Compound  Symmetry  System  Theory  Result  expt.
FeHfZrS5  C2/m  -  HSE06+D3  largest atomic moment 3.55 μB; magnetisation 0.00 T  -
Ni2InAlO5  C2/m  -  r2SCAN+U  formation energy -1.96 eV per atom  -
CaMnFeHfO6  P21  -  HSE06  theoretical least direct gap 2.32 eV  -
Tl2CuFeGa2Te6  P-4m2  -  r2SCAN+rVV10  volume 29.6 Å³ per atom  -
CdTiN2  I41/amd  -  r2SCAN  theoretical band gap 0.06 eV  -
La2ZnRhSe6  P1  no spin  r2SCAN+rVV10  formation energy -1.41 eV per atom  -
LaSc3O6  Ia-3  -  r2SCAN  volume 13.4 Å³ per atom  -
Cs2AgI  Fm-3m  -  r2SCAN  volume 47.1 Å³ per atom  -
CaGa2O4  Fd-3m  -  r2SCAN  volume 11.7 Å³ per atom  CaGa2O4 (P21/c): volume 13.29 Å³/atom (diffraction)
Fe2Al9  P21/c  -  r2SCAN  shear modulus 64 GPa; Young's modulus 159 GPa  -
γ-AgI  -  type: rock salt  the RPA on a second structure type (on r2SCAN's orbitals)  relative energy of the rock-salt form by the RPA 21 meV per atom; absolute RPA energy difference from the rock-salt form 21 meV per atom  -
Mg2Nb3VN6  P63/mcm  -  r2SCAN  bulk modulus 250 GPa  -